Formula	Symmetry	System	Functional	Remark	Result	experiment
cubic rocksalt (B1) Al0.75Sc0.25N with magnesium and zirconium substituting 2.08% and 2.08% of the cations, respectively	-	fully relaxed, single Al34Sc12ZrMgN48 SQS	LDA	not checked against measurements	lattice constant a 4.157 Å	-
Ga-Gd co-doped h-BN-like AlN (8.33% Ga, 8.33% Gd of cation sites), constrained to be planar	-	fully relaxed, single Al40Ga4Gd4N48 SQS	r2SCAN	not checked against measurements	lattice constant a 3.362 Å; lattice constant c 4.305 Å	-
cubic rocksalt (B1) AlN with calcium and tin substituting 16.7% and 16.7% of the cations, respectively	-	fully relaxed, single Al32Ca8Sn8N48 SQS	r2SCAN	not checked against measurements	lattice constant a 4.336 Å	-
Zn-Hf co-doped h-BN-like AlN (16.7% Zn, 16.7% Hf of cation sites), constrained to be planar	-	+1% biaxial strain relative to the wurtzite phase's (0001) plane, one Al32Zn8Hf8N48 SQS cell	r2SCAN	not checked against measurements	lattice constant a 3.251 Å; lattice constant c 4.570 Å	-
rhombohedral PtCoO2	R-3m, rhombohedral	delafossite structure	r2SCAN	-	lattice constant a 2.823 Å; lattice constant c 17.803 Å	a = 2.82, c = 17.8 Å (delafossite)
rock salt GaN with Zn on 8.33% of the cation sites and Sn on 8.33% of the cation sites	-	stress-free, one quasi-random Ga40Zn4Sn4N48 cell	LDA	not checked against measurements	lattice constant a 4.228 Å	-
zb-AlN:Be,Si with Be on 4.17% and Si on 4.17% of cation sites	-	fully relaxed, single Al44Be2Si2N48 SQS	LDA	not checked against measurements	lattice constant a 4.319 Å	-
Ca-Si co-doped h-BN-like GaN (8.33% Ca, 8.33% Si of cation sites), constrained to be planar	-	0% biaxial strain relative to the wurtzite phase's (0001) plane, one Ga40Ca4Si4N48 SQS cell	r2SCAN	not checked against measurements	lattice constant a 3.208 Å; lattice constant c 5.132 Å	-
layered hexagonal AlN (layers constrained to be planar) doped with 6.25% Ca on the cation sublattice and charge-compensated by 2.08% vacancies on the N sublattice	-	fully relaxed, single Al45Ca3N47 SQS	LDA	not checked against measurements	lattice constant a 3.319 Å; lattice constant c 4.151 Å	-
Sr-Hf co-doped h-BN-like GaN (12.5% Sr, 12.5% Hf of cation sites), constrained to be planar	-	fully relaxed, single Ga36Sr6Hf6N48 SQS	r2SCAN+rVV10	not checked against measurements	lattice constant a 3.475 Å; lattice constant c 4.767 Å	-
zinc blende Zn0.67Mg0.33O:S with S on 2.08% of anion sites	-	fully relaxed, single Zn32Mg16O47S SQS	LDA	not checked against measurements	lattice constant a 4.513 Å	-
tetragonal NbAl3	I4/mmm, tetragonal	D0₂₂ lattice under 4 GPa hydrostatic pressure	RPBE	-	lattice constant a 3.836 Å; lattice constant c 8.584 Å	-